Computed values

sX-LDA predicts that an Al2O3(110) slab (space group #15) (9.3 Å thick) has a theoretical band-gap energy of 5.19 eV. As measured, bulk Al2O3 (R-3c) has a band gap of 8.8 eV.
PBEsol gives a MoNbW2(010) slab (space group #71) (4.5 Å thick) an E_surf of 3.16 J/m².
PBEsol gives BaPtSrZn (space group #160) (remark: without LO-TO splitting) a highest phonon wavenumber at q = 0 (without LO–TO splitting) of 182 cm^-1.
r2SCAN+D3(BJ) predicts that a free-standing 2D crystal of ordered HfS1.4Se0.6 (space group #8) (thickness 1 layer) has a hole conductivity effective mass (directional harmonic mean) of 0.250 m_e.
HSE06+D3(BJ) predicts that substitutional bromine on the sulfur site (Br_S) (site 2 of 2) in S2Ta (space group #166) (1 in every 16 substituted) has a ΔE_sub of 0.37 eV.
PET-OMAD-S (machine-learned potential) predicts that In3NPSb (space group #8) has an atomic volume of 24.4 A^3/atom.
PBEsol predicts that double perovskite La2O6TiZn has a theoretical smallest direct gap of 2.974 eV. Experiment gives it a band gap of 3.9 eV (powder, diffuse reflectance).
r²SCAN predicts that Pb substituting for Al (next to 9 Al and 3 Ga) in Ag3Ga2Al6 (space group R-3m) (1 in 24) (remark: doubtful) has a mean density of states in a window of roughly ±0.4 eV centred on EF of 0.314 states/eV per atom.
LDA predicts that a neutral titanium-on-silicon antisite (Ti_Si) (next to 2 Si, 4 Ta and 2 V) in Si8Ta2TiV (space group #5) (36-atom supercell) has a mean density of states in a window of roughly ±0.4 eV centred on EF of 0.477 states/eV per atom.
EAM (force field) gives Ni12AlAgCu2 (space group P-1) a bulk elastic modulus of 133 GPa.
r2SCAN+D3(BJ) gives substitutional zinc on the indium site (Zn_In) in Cd3In (space group #123) (25% Zn doping, +0.8% biaxial strain in the (001) plane) (remark: doubtful) a mean density of states in a window of roughly ±0.4 eV centred on EF of 0.309 states/eV per atom.
PBEsol predicts that Bi2SSc2Sr2 (space group #139) has a mean density of states in a window of roughly ±0.4 eV centred on EF of 0.953 states/eV per atom.